BiSBr [P21/m] | r²SCAN+D3(BJ) | V/N: 31 Å³/atom; vs experiment: BiSBr (Pnma): volume 26.00 Å³/atom (diffraction)
BiNa$_{2}$Cs [Pmmn] | hybrid DFT (HSE06) | computed band gap: 0.4 eV